{"compound": "ZrAgPO5", "space_group": "C2/c", "method": "PBEsol", "lowest optical phonon at the zone centre (negative if imaginary) [cm⁻¹]": -26.23, "mean electronic relative permittivity": 4.000, "long-wavelength refractive index (mean over directions)": 2.000}
{"compound": "LiCuPt2", "space_group": "Fm-3m", "system": "same cell size and shape as Pt2CuZn", "method": "BEEF-vdW", "density of states within about 0.2 eV of the Fermi level [states/eV per atom]": 0.723, "mean Fermi velocity [10⁵ m/s]": 3.531}
{"compound": "CaPd2AsP3", "space_group": "Imm2", "system": "+1.2% biaxial strain in the (001) plane", "method": "BEEF-vdW", "remark": "without LO-TO splitting", "highest zone-center phonon frequency [cm-1]": 467}
{"compound": "MgLi2GeTe4", "space_group": "I-4", "method": "r2SCAN", "remark": "without LO-TO splitting", "highest zone-center phonon frequency [cm-1]": 328}
{"compound": "cubic BaSi2", "system": "biaxially strained by +2.4% in the (001) plane", "method": "PBEsol", "lowest optical phonon at the zone centre (negative if imaginary) [cm⁻¹]": 53.06}
{"compound": "Ga3PdSr2", "space_group": "Pmm2", "method": "SCAN", "remark": "doubtful: it includes the strain energy of another functional's geometry", "formation energy [eV/atom]": -0.7}
{"compound": "SnCrO2", "space_group": "P6_3/mmc", "method": "PBEsol", "volume [Å³/atom]": 13}
{"compound": "CaRbH2F", "space_group": "P4/mmm", "system": "+0.8% [100] uniaxial strain", "method": "PET-MAD-S 1.6+D3(BJ) (machine-learned potential)", "energy relative to the unstrained cell [meV/atom]": 0.231, "uniaxial stress, positive in tension [GPa]": 0.502}
{"compound": "Pd3Si2", "space_group": "R-3m", "method": "SevenNet-l3i5 (machine-learned potential)", "formation energy [eV/atom]": -0.4}
{"compound": "VBa2SbO6", "space_group": "Fm-3m", "method": "r2SCAN", "remark": "doubtful: the run may have ended in a false, metastable or unconverged electronic or spin state; without LO-TO splitting", "highest zone-center phonon frequency [cm-1]": 762}
{"compound": "AgKSe", "space_group": "P4/nmm", "system": "strained +1.8% in shear between [001] and [110]", "method": "HSE06", "remark": "without LO-TO splitting", "highest zone-center phonon frequency [cm-1]": 142}
{"compound": "VCu2CsS4", "space_group": "Ama2", "method": "PBEsol", "bulk modulus [GPa]": 25}
{"compound": "Ga4SrO7", "space_group": "C2/c", "system": "+0.8% [001] uniaxial strain", "method": "r2SCAN+D4", "volume [Å³/atom]": 14, "expt.": "unstrained Ga4SrO7 (C2/c): volume = 14.11 Å³/atom (diffraction)"}
{"compound": "ZrSnS2Se2", "space_group": "P-3m1", "method": "HSE06", "mean electron effective mass [m_e]": 0.42}
{"compound": "ordered Mg0.25Cd0.5Zn0.25Te", "space_group": "R3m", "method": "PBEsol", "volume [Å³/atom]": 32}
{"compound": "PdMg2H4", "space_group": "I4/mmm", "method": "RPA@r2SCAN", "formation energy [eV/atom]": -0.2}
{"compound": "AlAgMg4", "space_group": "I422", "method": "HSE06", "density of states within about 0.2 eV of the Fermi level [states/eV per atom]": 0.379}
{"compound": "HfNb2O4", "space_group": "I41/amd", "system": "on the lattice of HfV2O4", "method": "r2SCAN", "mean distance to the nearest neighbour [Å]": 2.080, "mean distance from the Nb site to its 6 nearest neighbours [Å]": 2.175}
{"compound": "Ge2BiGaTe5", "space_group": "Cm", "system": "same cell size and shape as Ge2BiSbTe5", "method": "r2SCAN", "lowest optical phonon at the zone centre (negative if imaginary) [cm⁻¹]": -100.0}
{"compound": "Si", "space_group": "C2/m", "method": "r2SCAN", "shortest distance from Si to its first shell of neighbours [Å]": 2.315, "longest distance from Si to its first shell of neighbours [Å]": 2.414}
{"compound": "GaLaCa2N", "space_group": "P4/mmm", "method": "r2SCAN", "formation energy [eV/atom]": -0.8}
{"compound": "CdZn2Ir3Sr6", "space_group": "Cm", "method": "HSE06", "volume [Å³/atom]": 34}
{"compound": "Bi2Mg2O7", "space_group": "C2/m", "method": "PBEsol", "elastic Debye temperature [K]": 277.0}
{"compound": "NaO", "space_group": "P63/mmc", "system": "at 3 GPa", "method": "r2SCAN", "volume [Å³/atom]": 12, "expt.": "NaO (P-62m) at ambient pressure: volume = 12.48 Å³/atom (diffraction)"}
{"compound": "In5As2PSO2", "space_group": "Pmm2", "method": "LDA", "volume [Å³/atom]": 25}
{"compound": "Al2RuCo3", "space_group": "P4mm", "method": "r2SCAN", "density of states within about 0.4 eV of the Fermi level [states/eV per atom]": 0.633, "spin polarisation near the Fermi level [%]": -41.14, "highest zone-centre vibration of the computed cell [cm⁻¹]": 363.3, "largest spin moment on one atom [μB]": 1.740}
{"compound": "MnW3", "space_group": "Fm-3m", "method": "HSE06", "elastic constant C44 [GPa]": 105.2, "largest spin moment on one atom [μB]": 3.636, "Poisson's ratio (Hill average)": 0.327, "longitudinal speed of sound in a polycrystal [km/s]": 4.701, "transverse speed of sound in a polycrystal [km/s]": 2.382, "elastic Debye temperature [K]": 319.2}
{"compound": "TaNb3C2N2", "space_group": "P3m1", "method": "vdW-DF-cx", "remark": "doubtful: it includes the strain energy of another functional's geometry", "formation energy [eV/atom]": -0.9}
{"compound": "Ga3BP4", "space_group": "P-4m2", "method": "GFN1-xTB (tight binding)", "shear modulus (Hill average) [GPa]": 43.11, "Young's modulus (Hill average) [GPa]": 110.5, "elastic constant C11 [GPa]": 144.4, "elastic constant C12 [GPa]": 42.43, "elastic constant C13 [GPa]": 61.76, "elastic constant C33 [GPa]": 139.2}
{"compound": "ordered Ca0.25Sr0.75S", "space_group": "P4/mmm", "system": "biaxially strained by +3% in the (100) plane", "method": "r2SCAN+D3(BJ)-ATM", "remark": "without LO-TO splitting", "highest zone-center phonon frequency [cm-1]": 263}
{"compound": "ordered In0.8Al0.2N", "space_group": "R3m", "method": "PET-OMAD-S (machine-learned potential)", "elastic constant C44 [GPa]": 46.31, "Poisson's ratio (Hill average)": 0.327, "Vickers hardness (empirical estimate) [GPa]": 8.314, "longitudinal speed of sound in a polycrystal [km/s]": 5.792, "transverse speed of sound in a polycrystal [km/s]": 2.939, "elastic Debye temperature [K]": 402.2}
{"compound": "CsKS2", "space_group": "Imm2", "method": "GAM", "mean electron effective mass [m_e]": 0.65}